Simulation summary

## C1 Mn2 (space group P6_3/mmc)
HSE06 results
calculated energy gap: 0.00 eV

## N4 Ti3 Y1 (space group P6_3/mmc), at the lattice parameters of YHf3N4
r²SCAN+SOC results
density of states N(E) averaged over approximately E_F ± 0.4 eV: 0.465 states/eV per atom

## Co1 Fe2 (space group P-3m1), under biaxial strain of -2.4% in the (0001) plane
r2SCAN results
volume per atom: 11.1 Å^3/atom

## Bi2 La1 Li2 Na1 (space group P-3m1)
PET-OMAD-S (machine-learned potential) results
elastic constant C44: 24.81 GPa
Voigt-Reuss-Hill Poisson ratio ν_VRH: 0.222
polycrystalline P-wave velocity: 3.089 km/s
transverse wave speed c_T in a polycrystalline solid: 1.847 km/s
Debye temperature Θ_D from the average sound velocity: 207.2 K

## Bi2 S1 Sb2 Te5 (space group P2/m), under biaxial strain of +0.5% in the (001) plane
r²SCAN+D3(BJ) results
energy relative to the unstrained structure: 0.357 meV/atom
⟨σ_∥⟩ (tension positive): 0.367 GPa

## Ga1 Mg1 Pd6 (space group P4/mmm)
MACE-MPA-0 (machine-learned potential) results
incompressibility: 122 GPa

## titanium(III) oxyfluoride (space group P4_12_12), at the lattice parameters of VOF
PBEsol+DMFT results
calculated energy gap: 1.28 eV

## Cu12 Fe1 In3 (space group P4/mmm), uniaxially strained by +4.5% along [100]
PBEsol results
volume per atom: 13.2 Å^3/atom

## hexagonal Ti3Sn, under biaxial strain of -2% in the (0001) plane
r2SCAN results
volume per atom: 17.4 Å^3/atom

## cobalt digermanide (space group I4/mcm)
HSE06 results
density of states N(E) averaged over approximately E_F ± 0.2 eV: 0.261 states/eV per atom
Voigt–Reuss–Hill shear modulus: 70.45 GPa
VRH-averaged elastic modulus E: 184.7 GPa
elastic constant C11: 321.5 GPa
elastic constant C12: 76.29 GPa
elastic constant C13: 90.21 GPa

## Ba1 Fe2 O5 Y1 (space group P4/mmm)
PBEsol results
mass per unit volume: 6.446 g cm⁻³
mean distance to the closest neighbouring atom: 2.082 Å
lattice parameter along the a axis: 3.849 Å
lattice constant c: 7.265 Å
average of the 8 shortest interatomic distances from the Y site: 2.390 Å
observed: a = 3.925, c = 7.568 Å (diffraction)

## Ba1 Ca1 Hf2 O6 (space group P4/mmm)
r2SCAN results
volume per atom: 13.9 Å^3/atom

## Cd2Hg2S3Se (space group Pm), -1.5% biaxial strain in the (010) plane
PET-MAD-S 1.6 (machine-learned potential) results
energy relative to the unstrained structure: 2.723 meV/atom
⟨σ_∥⟩ (tension positive): -1.100 GPa

## manganese aluminum (space group Pm-3m), biaxially strained by +1% in the (110) plane, cell otherwise fixed
PBEsol results
density of states N(E) averaged over approximately E_F ± 0.2 eV: 1.051 states/eV per atom
avg. Fermi velocity v_F: 2.578 10⁵ m/s
spin polarisation of the electronic states near the Fermi level: -80.54 %
maximum local spin moment: 1.841 μ_B
energy relative to the unstrained structure: 2.919 meV/atom
⟨σ_∥⟩ (tension positive): 3.679 GPa
observed: unstrained MnAl (τ, P4/mmm): ordered moment 1.94 μB (for Mn)

## CNb2 (space group P-3m1)
PBEsol results
density of states N(E) averaged over approximately E_F ± 0.2 eV: 0.491 states/eV per atom
avg. Fermi velocity v_F: 3.038 10⁵ m/s

## In7NP6 (space group R3m)
PET-OMat-S (machine-learned potential) results
E_f: -0.12 eV/atom

## N1 Sc3 Zn1 (space group Cmcm)
PBEsol results
lowest q = 0 optical phonon frequency ν_opt (minus sign if imaginary): 98.09 1/cm

## B-type Sc2O3 (space group C2/m), at 6 GPa
HSE12s results
calculated E_g (direct): 6.025 eV
observed: Sc2O3 (Ia-3) at ambient pressure: band gap 5.7 eV

## Co3 Fe3 Ni1 (space group I4mm), under biaxial strain of -2.4% in the (110) plane
r2SCAN results
density of states N(E) averaged over approximately E_F ± 0.2 eV: 0.741 states/eV per atom
spin polarisation of the electronic states near the Fermi level: -65.43 %
maximum local spin moment: 2.914 μ_B
energy relative to the unstrained structure: 4.559 meV/atom
⟨σ_∥⟩ (tension positive): -2.819 GPa

## Al2 Cr1 (space group P6/mmm)
LDA results
density of states N(E) averaged over approximately E_F ± 0.2 eV: 0.713 states/eV per atom

## As4 Cd2 Si1 Sn1 (space group I-42m)
r²SCAN+rVV10 results
remark: doubtful: it includes the strain energy of another functional's geometry
E_f: -0.13 eV/atom

## N8 Pb3 Si3 (space group P-6), under biaxial strain of +1.6% in the (0001) plane
PBEsol0 results
calculated energy gap: 1.75 eV

## Al3 Co2 Pt1 (space group P4/mmm)
HSE06 results
E_f: -0.66 eV/atom

## Cd1 Pb5 Se1 Te5 (space group P3m1), biaxially strained by -2.4% in the (0001) plane, cell otherwise fixed
HSE06 results
mean distance to the closest neighbouring atom: 3.118 Å
d_min(Pb–first shell): 3.066 Å
maximum first-shell bond length around lead: 3.204 Å